Calculated properties

hexagonal Sr₃SbBO₃ (P6₃/mmc) by r2SCAN+rVV10 → volume per atom 20.9 Å^3/atom
CaOs2B2 (Fddd) by r2SCAN → volume per atom 14.7 Å^3/atom
LaRuGe (P4/nmm) by r2SCAN+rVV10 → volume per atom 21.8 Å^3/atom
monoclinic K₇LiSc₈Cl₁₆F₁₆ (C2) by r2SCAN → volume per atom 21.9 Å^3/atom
Zr2TcCo (Fm-3m) by r2SCAN → volume per atom 17.1 Å^3/atom
orthorhombic CsBaAu₂ (Pmmn) by PBE → volume per atom 38.4 Å^3/atom
Rh6AgGe3Sb (P-6m2) by r2SCAN → volume per atom 15.7 Å^3/atom
tetragonal BaNiN (P4₂/mmc) by r2SCAN+rVV10 → volume per atom 18.3 Å^3/atom; vs lab value: BaNiN (Pnma): volume = 19.89 Å³/atom (diffraction)
tetragonal LaNb₃Mo (P4/nmm), NSP calculation by PBE → volume per atom 20.9 Å^3/atom
orthorhombic Sc₂Al₁₂H (Cmmm), NSP calculation by r2SCAN → volume per atom 15.7 Å^3/atom
tetragonal BeAl₂Te₄ (I4̄2m) by HSE06+D3 → volume per atom 28.1 Å^3/atom
HfSeS (F-43m) by r2SCAN+rVV10 → volume per atom 24.1 Å^3/atom